DFT results

hexagonal rhenium diboride (space group P6₃/mmc) | DFT-PBEsol | mean atomic volume: 9 Å³ per atom; vs experiment: volume = 9.08 Å³/atom (diffraction)
cubic Sc₃YN (space group Pm3̄m) | DFT-PBEsol | mean atomic volume: 19 Å³ per atom
w-aluminum nitride, -1.2% (0001) biaxial strain | WC | mean atomic volume: 10 Å³ per atom; vs experiment: unstrained AlN (P63mc): volume = 10.43 Å³/atom (diffraction)
tetragonal Li₂ICl (space group P4/mmm) | DFT-PBEsol | mean atomic volume: 22 Å³ per atom
Sr2ZnN2 (space group I4/mmm) | PET-OMat-S (machine-learned potential) | mean atomic volume: 19 Å³ per atom; vs experiment: volume = 19.24 Å³/atom (diffraction)
tetragonal GaBAs₂ (space group P4̄m2), -1% (001) biaxial strain | MS2 | mean atomic volume: 18 Å³ per atom
zinc-blende boron phosphide (space group F4̄3m) | rSCAN | mean atomic volume: 12 Å³ per atom; vs experiment: volume = 11.77 Å³/atom (diffraction)
tetragonal InGaAsSb (space group P4mm) | DFT (r2SCAN) | mean atomic volume: 26 Å³ per atom